{"compound": "PrNi5", "space_group": "P6/mmm", "method": "LAK", "remark": "4f moments left out", "net magnetic moment μ [μB/atom]": 0.4}
{"compound": "EuGa2Se4", "space_group": "Fddd", "method": "vdW-DF3-opt2", "net magnetic moment μ [μB/atom]": 0.0}
{"compound": "Ni3TeO6", "space_group": "R3, rhombohedral", "method": "DFT-LDA", "net magnetic moment μ [μB/atom]": 0.2}
{"compound": "C15 ZrZn2", "experimental value": "saturation moment per atom = 0.04 μB (magnetization measurement)", "method": "optB88-vdW", "net magnetic moment μ [μB/atom]": 0.3}
{"compound": "Na2MnGe2Se6", "space_group": "I4/mcm", "method": "BLYP", "remark": "in its own antiferromagnetic order", "net magnetic moment μ [μB/atom]": 0.0}
{"compound": "Ti5Ge3", "space_group": "P6_3/mcm, hexagonal", "method": "LAK", "net magnetic moment μ [μB/atom]": 0.0}
{"compound": "bcc Fe", "space_group": "Im-3m, cubic", "experimental value": "saturation moment per atom = 2.22 μB (from saturation magnetisation)", "method": "DFT (PBEsol)", "net magnetic moment μ [μB/atom]": 2.1}
{"compound": "Ti5Si3", "space_group": "P63/mcm", "method": "revPBE+D3", "net magnetic moment μ [μB/atom]": 0.0}
{"compound": "olivine-type LiNiPO4", "method": "r2SCAN+U", "remark": "in its own antiferromagnetic order", "net magnetic moment μ [μB/atom]": 0.0}
{"compound": "tolbachite (CuCl2)", "space_group": "C2/m, monoclinic", "method": "HSE06+D3", "remark": "in its own antiferromagnetic order", "net magnetic moment μ [μB/atom]": 0.0}
{"compound": "Heusler Cu2NiSn", "method": "r2SCAN meta-GGA", "net magnetic moment μ [μB/atom]": 0.0}
{"compound": "rutile NiF2", "space_group": "P42/mnm", "method": "revPBE", "remark": "in its own antiferromagnetic order", "net magnetic moment μ [μB/atom]": 0.0}
{"compound": "rock-salt EuS", "space_group": "Fm-3m, cubic", "experimental value": "saturation moment per atom = 3.44 μB (NaCl type, 0 K)", "method": "HSEsol", "net magnetic moment μ [μB/atom]": 3.5}
{"compound": "monoclinic WO2", "method": "DFT (PBEsol)", "net magnetic moment μ [μB/atom]": 0.0}
{"compound": "cubic Laves phase TaCo2", "method": "r2SCAN meta-GGA", "net magnetic moment μ [μB/atom]": 1.0}
{"compound": "ilmenite FeTiO3", "method": "optB88-vdW", "net magnetic moment μ [μB/atom]": 0.8}
{"compound": "Cs", "space_group": "Im-3m", "method": "DFT-LDA", "net magnetic moment μ [μB/atom]": 0.0}
{"compound": "Mo5Ge3", "space_group": "P6_3/mcm, hexagonal", "method": "rVV10", "net magnetic moment μ [μB/atom]": 0.0}
{"compound": "calcite-type MnCO3", "method": "DFT (PBEsol)", "remark": "in its own antiferromagnetic order", "net magnetic moment μ [μB/atom]": 0.0}
{"compound": "lawrencite (FeCl2)", "space_group": "R-3m, rhombohedral", "experimental value": "saturation moment per atom = 1.467 μB (single crystal, in a saturating field, 4.2 K, saturation magnetisation above the metamagnetic transition)", "method": "BLYP", "remark": "it relaxed far from the starting structure", "net magnetic moment μ [μB/atom]": 1.3}
{"compound": "CuB2O4", "space_group": "I-42d", "method": "HSE06 hybrid DFT", "net magnetic moment μ [μB/atom]": 0.1}
{"compound": "Heusler Ni2HfAl", "space_group": "Fm-3m, cubic", "method": "OFR2", "net magnetic moment μ [μB/atom]": 0.0}
{"compound": "monoclinic MoO2", "space_group": "P2_1/c, monoclinic", "method": "HSE06+D3", "remark": "in its own antiferromagnetic order", "net magnetic moment μ [μB/atom]": 0.0}
{"compound": "C15 HfMo2", "method": "LAK", "net magnetic moment μ [μB/atom]": 0.0}